At the HSE06 with spin-orbit coupling level, trigonal CaI2 (space group P-3m1) (r2SCAN+rVV10 optimized structure) shows a calculated band gap of 4.24 eV. In the lab, it shows a band gap of 6.0 eV.

At the HSE06+D3 level, LuMnO3 (space group P63cm) shows a calculated band gap of 2.72 eV. As measured, it has a band gap of 1.1 eV (single crystal, onset of optical conductivity).

At the rVV10 level, cubic SrGeO3 shows a calculated band gap of 0.00 eV. As measured, it has a band gap of 2.8 eV (cubic perovskite).

According to HSE06+D3, rock-salt BaTe (space group Fm-3m) has a calculated band gap of 2.20 eV.

At the HISS level, chalcopyrite CdSnP2 (space group I-42d) (on the r2SCAN+rVV10 structure) shows a calculated band gap of 1.58 eV. As measured, it has a band gap of 1.16 eV (chalcopyrite, 300 K, direct, undoped).

At the G0W0@HSE06 with spin-orbit coupling level, eskolaite (Cr2O3) (structure from r2SCAN with a Hubbard U correction) shows a calculated band gap of 4.88 eV. As measured, it has a band gap of 3.4 eV.

At the HISS level, diamond-cubic Ge (at the r2SCAN geometry) shows a calculated band gap of 1.03 eV.

According to r²SCANh, α-MgH2 (at the r2SCAN geometry) has a calculated band gap of 5.02 eV.

According to RPBE, tetragonal TlAgTe2 (space group I-4m2) has a calculated band gap of 0.00 eV. Measurements on TlAgTe2 (phase not stated) find a band gap of 0.6 eV.

At the r²SCAN0 level, rutile MnF2 shows a calculated band gap of 6.08 eV. In experiments on it, the band gap is 9.0 eV (rutile).

According to optB86b-vdW, pyrochlore Cd2Re2O7 has a calculated band gap of 0.00 eV. In experiments on Cd2Re2O7 (Fd-3m), the band gap is 0 eV (pyrochlore, a metal, no gap).

At the PBE0 level, orthorhombic CsPbI2Br (space group Pnma) shows a calculated band gap of 3.08 eV.